Calculated properties

crystal	symmetry	system	theory	remark	result	lab value
Mg3Cd5Se2Te6	R3m	neutral Mg-on-Cd antisite (site 2 of 5), 48-atom cell, from the pure elements	DFT (LDA)	-	ΔEf -0.96 eV	-
BeCdSeS	No. 25	neutral copper interstitial (Cu_i), 32-atom supercell	DFT-PBEsol	-	largest displacement magnitude among host-lattice atoms 0.463 Å	-
PtPdSi	No. 119	(001) biaxial strain, ε∥ = +3%	DFT-PBEsol	-	lattice constant a 4.125 Å; c 5.500 Å	-
Al2CS	No. 156	-	DFT-PBE	doubtful: it includes the strain energy of another functional's geometry	E_f -0.47 eV atom⁻¹	-
rutile titanium(IV) oxide	No. 136	-	RPBE	-	theoretical largest spacing between adjacent energy levels near the Fermi level 1.940 eV; theoretical gap between the highest occupied and lowest unoccupied levels 1.940 eV	band gap 3.0 eV (rutile)
Sn2PbCdZnSe5	Cm	-	DFT-PBE	-	E_f -0.45 eV atom⁻¹	-
zincblende indium mononitride	-	-	DFT (r2SCAN)	-	average volume per atom 15.6 Å3/atom	InN (P63mc): volume 15.39 Å³/atom (diffraction)
rocksalt terbium monotelluride	-	-	DFT-PBEsol	doubtful: the cell may not be fully relaxed	average volume per atom 29.1 Å3/atom	volume 28.51 Å³/atom (diffraction)
MgZnBr4	No. 10	sheet, N = 2 layers	PBE+D3(BJ)	-	E_vac − E_VBM 7.11 eV	-
AuCu2AsSe3S	No. 8	-	DFT (LDA)	doubtful: it includes the strain energy of another functional's geometry	alloy formation enthalpy from the P-42m parent compounds AuCu2AsS4 and AuCu2AsSe4 0.385 meV/atom	-
CsRb3	Fm-3m	(110) surface, 12.0 Å film	DFT (r2SCAN)	-	vacuum work function 2.19 eV	-
CdMg2ZnS3Se	No. 8	-	hybrid DFT (HSE06)	doubtful: it includes the strain energy of another functional's geometry	alloy formation enthalpy from the R3m parent compounds CdZn3S3Se and CdMg3S3Se 4.320 meV/atom	-
V2Te3	No. 148	-	DFT-PBE	-	average volume per atom 25.0 Å3/atom	-
RuAuGe2	No. 31	(100) surface, thickness t = 3.7 Å	PW91	-	vacuum work function 4.46 eV	-
hP12-tungsten diboride	No. 194	substitutional chlorine impurity at the boron site (ClB) (site 2 of 3), on 1 of 32 sublattice sites	DFT-PBE	-	density of electronic states g(E) within roughly 0.4 eV on either side of the Fermi level 0.287 states/eV per atom	-
IrPtCu2Al8	No. 21	substitutional tin impurity at the aluminum site (SnAl) (next to 11 Al, 2 Cu and 2 Ir), on 1 of 24 sublattice sites	PET-OMAD-S (machine-learned potential)	-	substitution energy 0.54 eV	-
beta-tritin tetranitride	-	(0001) surface, thickness t = 5.2 Å	DFT-PBE	-	surface energy σ 1.54 J m⁻²	-
AuCuSn2	P-3m1	-	PET-MAD-S 1.6 (machine-learned potential)	-	average volume per atom 20.7 Å3/atom	-
TiSnS4	No. 74	(110) surface, thickness t = 12.5 Å	DFT-PBEsol	-	average nearest-neighbor distance 2.396 Å; film thickness measured between the outermost atomic centers 10.78 Å; shortest interatomic distance 2.284 Å	-
B1 baria	-	-	DFT-PBE	-	effective mass of electrons 0.51 m_e	BaO (phase not stated): electron mass 0.86 m_e (500 to 700 K, polaron, Hall mobility)
FeCoNi2	No. 47	(110) surface, thickness t = 6.0 Å	DFT-PBEsol	-	magnetic moment per atom 1.45 Bohr magnetons per atom	-
platinum disulphide (PtS2)	No. 164	sheet, N = 4 layers	DFT (LDA)	-	effective mass of electrons 0.35 m_e	-
InGaAlAs3	P3m1	(11-20) surface, 6.2 Å film	PBE+D3(BJ)	-	theoretical smallest valence-to-conduction band gap at the same k-point 0.611 eV	-
CdGeBr2Cl4	-	sheet	DFT (r2SCAN)	doubtful	direction-averaged hole mass mh (harmonic mean) 6.063 m_e	-
In5AlP2As4	No. 6	substitutional tellurium impurity at the arsenic site (TeAs) (site 2 of 4), on 1 of 8 sublattice sites	DFT (LDA)	doubtful: it includes the strain energy of another functional's geometry	substitution energy 0.64 eV	-
PtCu2	No. 139	(100) surface, thickness t = 6.9 Å	WC	doubtful: it includes the strain energy of another functional's geometry	surface energy σ 2.10 J m⁻²	-
GeBiSbTe4	No. 160	sheet, N = 2 layers	vdW-DF	doubtful	electron affinity (EA) 5.15 eV	-
CsCl-type LaHg	Pm-3m	(110) surface, 5.5 Å film	DFT-PBEsol	-	vacuum work function 2.16 eV	-
chromium disilicide (CrSi2)	No. 139	(110) surface, thickness t = 8.6 Å	DFT-PBE	doubtful: it includes the strain energy of another functional's geometry	surface energy σ 1.98 J m⁻²	-
NiAs-type chromium(II) telluride	-	-	DFT-PBE	-	average volume per atom 23.0 Å3/atom	volume 21.31 Å³/atom (diffraction)
CrMo3C2N2	P-6m2	-	DFT (LDA)	-	density of electronic states g(E) within roughly 0.2 eV on either side of the Fermi level 0.354 states/eV per atom	-
Hf2ZrSnSe8	-	sheet	DFT (r2SCAN)	-	vacuum work function 5.98 eV	-